Simulation summary

r2SCAN+D4 predicts that Sr2Co2O5 [Ima2] has an atomic volume of 13.2 A^3/atom. Experiment gives Sr2Co2O5 (Ima2) a volume of 13.36 Å³/atom (diffraction).

r2SCAN0 gives B1 CaSe an atomic volume of 26.1 A^3/atom.

r2SCAN+D4 predicts that LiSn2As2 [R-3m] has a longitudinal sound velocity of 3.37 km/s, a shear wave velocity of 1.74 km/s and a T_D of 192 K.

r2SCAN+rVV10 gives Heusler Ru2MnGe a local spin moment on Mn of 3.35 μ_B. In experiments on Ru2MnGe (Fm-3m), the ordered moment is 3.8 μB (for Mn, neutron diffraction).

LAK gives gamma-LiAlO2 a computed min. direct gap of 5.60 eV.

HSE06 gives Ti5Si3 [P63/mcm] a magnetic moment per atom of 0.06 μB/atom.

r2SCANh predicts that Fe2MnGa [Fm-3m] (remark: in its own antiferromagnetic order) has a magnetic moment per atom of 0.00 μB/atom.

r2SCAN+D4 predicts that NaAlGe [P4/nmm] has a longitudinal sound velocity of 4.96 km/s, a shear wave velocity of 2.92 km/s and a T_D of 347 K.